Calculated properties

Crystal, Space group, Case, Method, Remark, Result, experiment
CsCl-type MnPd, -, under biaxial strain of +0.5% in the (001) plane, SCAN, -, density of states within about 0.4 eV of the Fermi energy 0.467 states/eV per atom, -
Sn6SiC3, "R3m, #160", -, LAK, -, density of states within about 0.2 eV of the Fermi energy 0.368 states/eV per atom, -
ordered GaTe0.5Se0.5, -, nanosheet, r²SCAN, without LO-TO splitting, maximum zone-center phonon frequency (no LO-TO splitting) 294 cm^-1, -
Sc5Sn3, P63/mcm, -, MACE-MPA-0 (machine-learned potential), -, cell volume per atom 23.6 Å^3/atom, volume 22.85 Å³/atom (diffraction)
ordered HgSe0.4Te0.6, "C2, #5", "biaxially strained by +3% in the (001) plane, cell otherwise fixed", GGA-PBE, -, strain energy 14.76 meV/atom; average in-plane stress (tensile positive) 2.145 GPa, -
WTe2, Pmn21, -2% uniaxial strain along [010], PBE+D3(BJ), -, density of states within about 0.4 eV of the Fermi energy 0.267 states/eV per atom; strain energy 4.838 meV/atom; applied uniaxial stress (σ > 0 for tension) -3.067 GPa, -
CdNi3O4, "Pm-3m, #221", [111] axis strained uniaxially by +1%, GGA-PBEsol, -, applied uniaxial stress (σ > 0 for tension) 0.935 GPa, -
Sn2Si6C7Ge, P3m1, +2.4% biaxial strain in the (0001) plane, GGA-PBE, -, density of states within about 0.4 eV of the Fermi energy 0.088 states/eV per atom; average in-plane stress (tensile positive) 6.960 GPa, -
NbMo3C2N2, "P3m1, #156", -, GGA-PBE, -, K0 330 GPa, -
KLi6Sc, R-3m, -, GGA-PBE, doubtful: it includes the strain energy of another functional's geometry, formation energy 0.19 eV per atom, -
Ga3AlN4, P3m1, "+1.6% uniaxial strain along [0001], other dimensions held", PBE0@PBE, -, calculated min. direct gap 4.121 eV, "Ga3AlN4 (alloy, P63mc): band gap 3.95 eV (film, 106 nm, 300 K, spectroscopic ellipsometry)"
InAlSbAs, "R3m, #160", -, PET-MAD-S 1.6 (machine-learned potential), -, lowest q = 0 optical phonon frequency ν_opt (minus sign if imaginary) 49.92 cm^-1, -
TiCoNiSi2, "I-4m2, #119", -, GGA-PBE, -, formation energy -0.59 eV per atom, -
ordered Ga1.5Al0.5O3, "Cm, #8", under biaxial strain of +3% in the (001) plane, GGA-PBEsol, -, cell volume per atom 10.7 Å^3/atom, -
CaCdBr4, "P2/m, #10", -, PBE+D3(BJ), -, unit-cell edge length a 6.302 Å; b 4.097 Å; c 7.071 Å; D_calc 4.294 g/cm³; average nearest-neighbor distance ⟨dNN⟩ 2.823 Å; conventional unit cell angle β 90.34 °, -
AlInGa2O6, "P-3m1, #164", -, HSE, -, calculated min. direct gap 3.945 eV, -